DFT results

Task: estimate the r²SCAN+D3(BJ)-ATM result for MoSiGe in P3₂12 (+1.5% biaxial strain parallel to (0001), zero out-of-plane strain) (remark: doubtful: the gap is so narrow that the bands may be crossed or inverted).
Answer: theoretical energy gap 0.1 eV

Task: estimate the DFT-HSE06 result for Ge4Sn2SiC in Pm.
Answer: theoretical energy gap 0.0 eV

Task: estimate the MS2 result for hexagonal zinc metatitanate.
Answer: theoretical energy gap 3.5 eV
When it is measured, the band gap is 3.06 eV.

Q: What does DSH give for InAlS₃ in R3c (-3% uniaxial strain parallel to [0001])?
A: The theoretical energy gap is 2.9 eV.

Task: estimate the LDA (VWN) result for SiC in P-6m2 (+1% uniaxial strain along [11-20]).
Answer: theoretical energy gap 1.7 eV
In the lab, unstrained SiC (8H, P63mc) shows a band gap of 2.86 eV (indirect, exciton gap).

Task: estimate the PBEsol0 result for Al₂GaN₃ in P-3m1.
Answer: theoretical energy gap 4.7 eV
In the lab, Al2GaN3 (alloy, P63mc) shows a band gap of 4.87 eV (film, optical transmittance and reflectance).

Q: What does evGW0@r²SCAN give for Zr₃SnO₈ in P-43m?
A: The theoretical energy gap is 5.9 eV.

Q: What does DFT-HSE06 give for K₂TeCl₄ in I4/mmm?
A: The theoretical energy gap is 3.1 eV.

Q: What does DFT-HSE06 give for HfNbTa2Ge2 in Cmcm (at 5 GPa)?
A: The theoretical energy gap is 0.0 eV.

Q: What does DFT-r2SCAN give for Ba2SnPbO6 in C2/m (+2% uniaxial strain along [100], other dimensions held)?
A: The theoretical energy gap is 0.5 eV.

Task: estimate the HSE06+D3(BJ) result for BiSAt in P2₁/m (+3% uniaxial strain parallel to [100]).
Answer: theoretical energy gap 1.8 eV

Q: What does RS-DDH give for wurtzite MgSe in P63mc (+2.4% biaxial strain in the (10-10) plane)?
A: The theoretical energy gap is 3.9 eV.
Experiment gives unstrained MgSe (zinc blende, F-43m) a band gap of 4.05 eV (300 K).

Task: estimate the AM05 result for Sr₅CaAg₄Zn₂ in C2/m (P = 8 GPa).
Answer: theoretical energy gap 0.0 eV

Task: estimate the TM result for HfTe in P-6m2 (P = 4 GPa).
Answer: theoretical energy gap 0.0 eV

Q: What does SCAN give for BaAu₂SiSe₄ in I222?
A: The theoretical energy gap is 1.1 eV.

Q: What does GW (G0W0@r²SCAN) give for Co₄P₄SeS₃ in R3 (+2.4% biaxial strain parallel to (10-10), zero out-of-plane strain)?
A: The theoretical energy gap is 1.6 eV.

Task: estimate the DD-r²SCANH result for TiSi₃C₄ in Amm2.
Answer: theoretical energy gap 2.4 eV

Q: What does DFT-PBEsol give for CdZn₅S₄Se₂ in P3m1 (strained +3.38% in shear between [11-20] and [1-100])?
A: The theoretical energy gap is 0.7 eV.

Task: estimate the DFT-PBEsol result for Ti3Mo3Al2 in Pmm2 (on the lattice of W3Mo3Al2).
Answer: theoretical energy gap 0.0 eV

Q: What does PBEsol0 give for MgCd₃STe₃ in Amm2 (in the MgZn₃STe₃ lattice)?
A: The theoretical energy gap is 2.4 eV.

Task: estimate the B1WC result for Cs2BaMnBr6 in P-3m1.
Answer: theoretical energy gap 4.2 eV

Q: What does DFT-r2SCAN give for Al₂PSb in Pmc2₁ (P = 6 GPa)?
A: The theoretical energy gap is 1.1 eV.

Q: What does DFT-r2SCAN give for Cd₄MgTe₅ in R3m?
A: The theoretical energy gap is 1.4 eV.

Task: estimate the HISS result for SrMn₂Bi₂ in P-3m1 (in the CaMn₂Bi₂ lattice) (remark: doubtful).
Answer: theoretical energy gap 0.2 eV

Task: estimate the DFT-HSE06 result for SnGeMnTe₄ in Cm.
Answer: theoretical energy gap 0.0 eV

Task: estimate the DFT (LDA) result for IrAg₇ in Fm-3m.
Answer: theoretical energy gap 0.0 eV

Task: estimate the DFT-HSE06 result for KNaZn₂P₂ in P-3m1.
Answer: theoretical energy gap 1.8 eV

Q: What does DFT (LDA) give for InSiTe₃ in P-31m (-2.4% uniaxial strain parallel to [1-100])?
A: The theoretical energy gap is 0.1 eV.

Task: estimate the DFT (LDA) result for stannite-type Cu₂HgSnTe₄ ((001) biaxial strain, ε = +1.5%).
Answer: theoretical energy gap 0.0 eV

Q: What does PBEsol+DMFT give for NiSi in Immm?
A: The theoretical energy gap is 0.0 eV.
Experimentally, NiSi (Pnma) has a band gap of 0 eV (metallic, no gap).

Q: What does DFT (LDA) give for V6PdSb in Pm-3?
A: The theoretical energy gap is 0.0 eV.

Q: What does DFT-HSE06 give for RhPd₅ in P4/mmm ((100) biaxial strain, ε = -1%)?
A: The theoretical energy gap is 0.0 eV.